According to SevenNet-l3i5 (machine-learned potential), TaZn2 (Fd-3m) has an atomic volume of 15.0 Å³/atom.
At the SevenNet-0 (machine-learned potential) level, CrCuTe2 (R-3m) (at 6 GPa) (remark: doubtful: it relaxed to a cell whose proportions differ from the given one's by over 8%) shows an atomic volume of 20.1 Å³/atom.
According to PET-OMat-S (machine-learned potential), GeSiTi2 (C2/m) ((100) biaxial strain, ε = +1%) has an atomic volume of 15.6 Å³/atom.
At the MACE-MPA-0 (machine-learned potential) level, Mo2Ru5Ti3 (P4/mmm) shows an atomic volume of 14.7 Å³/atom.
At the r2SCAN+D3(BJ) level, I2OSe (Pmmn) shows an atomic volume of 30.4 Å³/atom.
According to r²SCAN, AgCu2Ga (P4/mmm) has an atomic volume of 13.8 Å³/atom.
According to optPBE-vdW, LaRu2Si (Cmcm) (at 8 GPa) has an atomic volume of 18.4 Å³/atom.
According to PET-OMat-S (machine-learned potential), FeCo4Ga3 (P4/mmm) has an atomic volume of 11.9 Å³/atom.
At the r²SCAN level, Ca2FeP2Ru3Si2 (Cm) shows an atomic volume of 15.9 Å³/atom.
According to r²SCAN, Mg3MnO4 (Pmmm) ((010) biaxial strain, ε = -1.6%) has an atomic volume of 9.5 Å³/atom.
According to rev-vdW-DF2, PtAlIn (P4/nmm) (+1.5% uniaxial strain along [100]) has an atomic volume of 20.0 Å³/atom.
According to PET-MAD-S 1.6+D3(BJ) (machine-learned potential), C12H4F4Br2O2 (P-1) has an atomic volume of 12.9 Å³/atom.
According to r²SCAN, Al3In2N3P2 (R3m) (under uniaxial strain of +3% in the [0001] direction) has an atomic volume of 16.2 Å³/atom.
According to MACE-MPA-0 (machine-learned potential), Ge11Si2Sn (R3m) (at 2 GPa) has an atomic volume of 23.0 Å³/atom.
At the PET-MAD-S 1.6 (machine-learned potential) level, BIn3P4 (Imm2) ((001) biaxial strain, ε = +2.4%) shows an atomic volume of 23.0 Å³/atom.
At the HSE12 level, AgAuCs2Te2 (P-6m2) shows an atomic volume of 37.4 Å³/atom.
According to r²SCAN, CaPb2SrTe4 (P2/m) has an atomic volume of 35.3 Å³/atom.
According to PBEsol, GeOs (P2_13) has an atomic volume of 14.5 Å³/atom.
At the LAK level, CuInPdTa (F-43m) shows an atomic volume of 17.0 Å³/atom.
At the PBEsol level, lithium niobate-type FeO3Ti shows an atomic volume of 10.1 Å³/atom. In experiments on FeO3Ti (R-3), the volume is 10.53 Å³/atom (diffraction).
At the GFN1-xTB (tight binding) level, BN (F-43m) (+2% biaxial strain in the (111) plane) shows an atomic volume of 6.1 Å³/atom. Experimentally, unstrained BN (F-43m) has a volume of 5.91 Å³/atom (diffraction).
At the HSE06 level, F6MnNa2 (P-31m) (ferromagnetic) shows an atomic volume of 12.6 Å³/atom.
According to LDA, AuLi3S2 (R32) has an atomic volume of 21.0 Å³/atom. As measured, AuLi3S2 (Ibam) has a volume of 17.04 Å³/atom (153 K, diffraction).
At the r2SCAN+rVV10 level, S2Sn (P2_1/c) shows an atomic volume of 29.7 Å³/atom.
At the PET-MAD-S 1.6 (machine-learned potential) level, SrPb4Se4S (Immm) (-1% biaxial strain in the (100) plane) shows an atomic volume of 28.9 Å³/atom.
According to MEAM (force field), AlFe7 (I4/mmm) ((001) biaxial strain, ε = +3.6%) has an atomic volume of 12.4 Å³/atom.
At the r²SCAN level, GaSe2 (P1) (+0.8% uniaxial strain along [100]) shows an atomic volume of 26.1 Å³/atom.
At the PBEsol level, MoN4Ti3 (R-3m) ((0001) biaxial strain, ε = +3%) shows an atomic volume of 9.7 Å³/atom.
According to PBEsol, Sr4Si3O10 (I4/mmm) has an atomic volume of 10.7 Å³/atom.
At the MACE-MPA-0 (machine-learned potential) level, fluorite-type Al2Au shows an atomic volume of 18.5 Å³/atom. When Al2Au (Fm-3m) is measured, the volume is 18.00 Å³/atom (diffraction).
At the TPSS level, CaCd2SSe2 (Imm2) shows an atomic volume of 30.4 Å³/atom.
At the optB88-vdW level, AgF6Rb (R-3m) shows an atomic volume of 16.2 Å³/atom.